Task: estimate the r2SCAN+U+rVV10 result for Co2VO4 [No. 141].
Answer: ΔH_f -1.74 eV atom⁻¹

Task: estimate the PBE result for Zr3Co [No. 63].
Answer: ΔH_f -0.22 eV atom⁻¹

Q: What does r2SCAN+rVV10 give for RbCuPdSe5 [No. 11]?
A: The V/N is 25.0 Å³ per atom.

Q: What does HSE06 give for CsRb2TaS4 [No. 198]?
A: The net magnetic moment μ is 0.00 μB per atom.

Q: What does r2SCAN+rVV10 give for RbScI3 [No. 194]?
A: The ΔH_f is -1.47 eV atom⁻¹.

Q: What does r²SCAN give for FeVO3 [No. 12]?
A: The V/N is 10.2 Å³ per atom.

Task: estimate the PBE result for Cs2S3 [Cmc21].
Answer: V/N 36.9 Å³ per atom
In the lab, it shows a volume of 34.21 Å³/atom (diffraction).

Task: estimate the r²SCAN result for Li2ZnO2 [P21/m].
Answer: V/N 10.5 Å³ per atom